Simulation summary

Within r2SCAN+rVV10, NiPSe₃ in R3 (+1.5% (0001) biaxial strain) is found to have a calculated lowest direct bandgap of 1.272 eV. Experiment gives unstrained NiPSe3 (C2/m) an optical gap of 1.2 eV.
TiZrO₄ in Cmmm was studied in HSE06, where its calculated lowest direct bandgap equals 3.889 eV. Measurements on TiZrO4 (alloy, Pbcn) find a band gap of 3.65 eV (diffuse reflectance at room temperature).
Sn2CoTaO6 in Fm-3m was studied in GGA-PBEsol, where its calculated lowest direct bandgap equals 0.719 eV.
Within vdW-DF, cubic CsGeI3 in Pm-3m is found to have a calculated lowest direct bandgap of 0.887 eV. In experiments on CsGeI3 (R3m), the band gap is 1.6 eV.
CdZn₂SeTe₂ in Cm (+2.4% biaxial strain in (010), no Poisson relaxation) was studied in revTPSS, where its calculated lowest direct bandgap equals 0.676 eV.
Within HSE06+D4, In₂GaPAs₂ in Cm is found to have a calculated lowest direct bandgap of 0.994 eV.
InGa5P2As4 in Pm was studied in LDA, where its calculated lowest direct bandgap equals 0.438 eV.
Within GW (G₀W₀@PBE), Ga₄TeSe₃ in P3m1 is found to have a calculated lowest direct bandgap of 1.199 eV.
Within GGA-PBE, SrCu₂O₂ in I4₁/amd is found to have a calculated lowest direct bandgap of 1.758 eV. Measurements on it find a band gap of 3.2 eV (p-type).
Within HSE06@PBE, In₃Al₃P₄As₂ in Cm (+1.6% biaxial strain in (010), no Poisson relaxation) is found to have a calculated lowest direct bandgap of 1.900 eV.
Within PBE0@PBE, GaAsP₂Se₆ in P2₁ (+1% (100) biaxial strain) is found to have a calculated lowest direct bandgap of 1.700 eV.
ScInSi2O7 in C2 (at 12 GPa) was studied in HSE06, where its calculated lowest direct bandgap equals 5.810 eV.